Computed values

Crystal	Symmetry	System	Functional	Remark	Result	experimental value
La$_{2}$FeAlO$_{6}$	P4/mmm	-	SevenNet-l3i5 (machine-learned potential)	without LO-TO splitting	top zone-centre optical mode 635 cm-1	-
In3P2As	I-4m2	-	PBE	-	ΔH$_{f}$ -0.23 eV atom⁻¹	-
rubidium fluoride	F$\bar{4}$3m	-	PBE	-	ρ$_{calc}$ 2.792 g/cc; ⟨d$_{NN}$⟩ 2.722 Å; unit-cell parameter a 6.287 Å; shortest interatomic distance involving Rb 2.722 Å	RbF (rock salt, Fm-3m): density = 3.843 g/cm³ (polycrystal)
Al$_{4}$PN$_{3}$	P$\bar{4}$3m	-	PET-MAD-S 1.6 (machine-learned potential)	-	volume 12.6 A^3/atom	-
ordered Cd$_{0.5}$Zn$_{0.5}$S	P$\bar{4}$m2	-	PBEsol	-	ΔH$_{f}$ -0.71 eV atom⁻¹	-
CsSnClI$_{2}$	Pmmm	-	PBEsol	-	calculated min. direct gap 1.599 eV	-
RuCo$_{2}$Si$_{6}$	Immm	7.5 GPa	PBEsol	-	longest center-to-vertex distance in the Ru coordination polyhedron 2.406 Å; volume change -3.575 %	-
Nb$_{2}$Mo$_{2}$S$_{5}$Se$_{3}$	P3m1	-	r2SCAN+D3(BJ)	-	volume 19.6 A^3/atom	-
Ba$_{2}$TiTaO$_{6}$	P4/mmm	-	PBE	-	unit-cell parameter a 4.075 Å; c lattice constant 8.172 Å; ρ$_{calc}$ 7.334 g/cc; ⟨d$_{NN}$⟩ 2.185 Å; shortest Ba–neighbor distance in the first coordination shell 2.806 Å; longest center-to-vertex distance in the Ba coordination polyhedron 2.967 Å	-
germanium selenide	-	ultrathin sheet, both in-plane lattice constants changed by -3%	PET-OMat-S (machine-learned potential)	-	lowest optical-branch frequency at the BZ center (negative for an imaginary mode) 70.65 cm-1	-
AuBiAsBr	R3m	[1$\bar{1}$00] axis strained uniaxially by +0.8%	LDA	-	D(E) averaged from about 0.2 eV below to about 0.2 eV above E$_{F}$ 0.123 states/eV per atom	-
platinum ditelluride	Pa$\bar{3}$	-	PET-OMat-S (machine-learned potential)	-	volume 24.9 A^3/atom	PtTe2 (P-3m1): volume = 24.43 Å³/atom (diffraction)
TaTi4C5	I4/mmm	-0.8% biaxial strain in the (100) plane	r²SCAN	-	D(E) averaged from about 0.2 eV below to about 0.2 eV above E$_{F}$ 0.201 states/eV per atom	-
TiS	P63/mmc	+1.5% uniaxial strain along [11-20]	SevenNet-0 (machine-learned potential)	-	lowest optical-branch frequency at the BZ center (negative for an imaginary mode) 172.7 cm-1	-
In$_{2}$Ga$_{2}$Al$_{3}$P$_{7}$	I$\bar{4}$m2	-	PBE	-	hole conductivity effective mass (directional harmonic mean) 0.246 m_e	-
La$_{3}$Ga$_{2}$Al$_{2}$Cl	Cm	-	PBEsol	-	unit-cell parameter a 11.31 Å; cell length b 11.54 Å; c lattice constant 8.071 Å; ρ$_{calc}$ 5.690 g/cc; ⟨d$_{NN}$⟩ 2.773 Å; conventional-cell β 134.3 degrees	-
In5P4As	R3m	-	GFN1-xTB (tight binding)	-	elastic modulus C$_{44}$ 19.64 GPa	-
y-yttrium disilicate	-	[100] axis strained uniaxially by -1%	PBEsol	-	unit-cell parameter a 4.983 Å; cell length b 8.070 Å; c lattice constant 7.339 Å; ρ$_{calc}$ 4.115 g/cc; ⟨d$_{NN}$⟩ 1.730 Å; shortest O–neighbor distance in the first coordination shell 1.611 Å	Y2Si2O7 (P21/m): a = 5.036, b = 8.065, c = 7.327 Å (single crystal, single-crystal X-ray diffraction, on the paper's own axes); unstrained Y2Si2O7 (keiviite, monoclinic, thortveitite group, C2/m): density = 4.05 g/cm³
yttrium orthoaluminate	R$\bar{3}$c	-	MACE-MPA-0 (machine-learned potential)	-	total-energy difference E − E_R32 -191.9 meV/atom	-
nickel oxide	P4$_{2}$/mmc	-	SevenNet-0 (machine-learned potential)	-	lowest optical-branch frequency at the BZ center (negative for an imaginary mode) -270.2 cm-1	-
KBiHf$_{2}$O$_{6}$	Pmm2	10 GPa	HSE06@PBE	-	calculated E$_{gap}$ 5.13 eV	-
hafnium silicate	P$\bar{3}$m1	-	PBE	-	volume 22.7 A^3/atom	HfSiO4 (I41/amd): volume = 10.73 Å³/atom (diffraction)
Cs$_{2}$TlBiBr$_{6}$	P4/mmm	P4/mmm-ordered, unlike-pair fraction 33%	PBE	-	volume 43.7 A^3/atom	-
rhodium dioxide	P4$_{2}$/mnm	-	r²SCAN	-	D(E) averaged from about 0.2 eV below to about 0.2 eV above E$_{F}$ 0.605 states/eV per atom	-
GaBP$_{2}$	R3m	-	PET-OMAD-S (machine-learned potential)	without LO-TO splitting	top zone-centre optical mode 708 cm-1	-
Au$_{3}$NbS$_{2}$Te$_{2}$	Cmm2	-	PBE	-	volume 26.7 A^3/atom	-
Fe3PdPtNi	P3m1	on the lattice of Fe3CoPtNi	PBE	-	calculated E$_{gap}$ 0.00 eV	-
CrMo$_{5}$N$_{6}$	P$\bar{3}$m1	-	PET-OMat-S (machine-learned potential)	-	volume 9.8 A^3/atom	-
Mo$_{2}$Re$_{2}$S$_{5}$Se$_{3}$	Pm	strained +1.5% in shear between [010] and [001]	PBE+D3(BJ)	doubtful: the cells may differ in a second way, such as a distortion that only some of them made, so their differences needn't come from the stated change	D(E) averaged from about 0.4 eV below to about 0.4 eV above E$_{F}$ 0.453 states/eV per atom; E$_{strain}$ 0.910 meV/atom	-
Nb3WO8	C2/m	-	PBEsol	-	ΔH$_{f}$ -2.47 eV atom⁻¹	-
BiSb$_{3}$Pb$_{4}$O$_{14}$	R$\bar{3}$m	in the unit cell of BiSb$_{3}$Sn$_{4}$O$_{14}$	HSE06@PBE	-	calculated min. direct gap 2.262 eV	-
orthorhombic platinum silicide	Pnma	+2.4% equibiaxial strain in (001)	PBE	-	unit-cell parameter a 5.798 Å; cell length b 3.721 Å; c lattice constant 5.867 Å; ρ$_{calc}$ 11.71 g/cc; ⟨d$_{NN}$⟩ 2.447 Å; shortest Si–neighbor distance in the first coordination shell 2.447 Å	PtSi (Pnma): a = 5.595, b = 3.603, c = 5.932 Å (diffraction, on the paper's own axes); unstrained PtSi (Pnma): density = 12.4 g/cm³ (300 K)